First-principles data

scheelite-type zirconium silicate, under biaxial strain of -0.5% in the (001) plane by DFT (PBE) -> lattice constant a 4.748 Å, lattice constant c 10.67 Å, density 5.061 g/cm³, mean distance to the nearest neighbour 1.744 Å, shortest distance from O to its first shell of neighbours 1.663 Å, longest distance from O to its first shell of neighbours 1.663 Å [measured: unstrained ZrSiO4 (I41/a): a = 4.738, c = 10.506 Å; unstrained ZrSiO4 (reidite, scheelite type, I41/a): density = 5.16 g/cm³]
hexagonal Al4In6Co3 (space group P6_3/mmc) by DFT (PBE) -> volume 17.6 Å³/atom
orthorhombic SbSI (antimony sulfoiodide) (space group Pnma), under biaxial strain of +2% in the (001) plane by MACE-MPA-0+D3(BJ) (machine-learned potential) -> energy relative to the unstrained cell 3.158 meV/atom, mean in-plane stress, positive in tension 0.828 GPa
2H-CuInO2 (space group P63/mmc) by SevenNet-0 (machine-learned potential) -> shear modulus (Hill average) 28.18 GPa, Young's modulus (Hill average) 78.73 GPa, elastic constant C11 162.7 GPa, elastic constant C12 85.98 GPa, elastic constant C13 100.5 GPa, elastic constant C33 296.3 GPa
cubic LiAgMg2 (space group Fm-3m), at p = 8 GPa by DFT-LDA -> density of states within about 0.2 eV of the Fermi level 0.311 states/eV per atom, mean Fermi velocity 10.53 10⁵ m/s
trigonal ordered Ba0.5Ca0.5Sb2O6 (space group P-31m) by DFT (PBEsol) -> lattice constant a 5.305 Å, lattice constant c 10.81 Å, density 5.398 g/cm³, mean distance to the nearest neighbour 2.066 Å, shortest distance from Sb to its first shell of neighbours 2.000 Å, longest distance from Sb to its first shell of neighbours 2.014 Å
monoclinic ordered MoS1.75Se0.25 (space group Cm) by GFN1-xTB (tight binding) (remark: doubtful: it relaxed to a cell whose proportions differ from the given one's by over 8%) -> volume 18.2 Å³/atom
MnSnN2 (space group P3m1), -0.75% biaxial strain in the (0001) plane by rev-vdW-DF2 -> volume 14.5 Å³/atom
hexagonal VMoTe4 (space group P-6m2) by DFT (r2SCAN) (remark: doubtful: it includes the strain energy of another functional's geometry) -> formation energy -0.36 eV/atom
orthorhombic VTiO4 (space group Cmmm) by RPBE -> magnetic moment 0.17 μB/atom
monoclinic tungsten trioxide (space group P2_1/c), under biaxial strain of -2.4% in the (100) plane by DFT (PBEsol) -> energy relative to the unstrained cell 5.516 meV/atom, mean in-plane stress, positive in tension -2.413 GPa
Ti3NbSi2Pb2 (space group Pmmm), at 16 GPa by DFT (PBE) -> volume 16.5 Å³/atom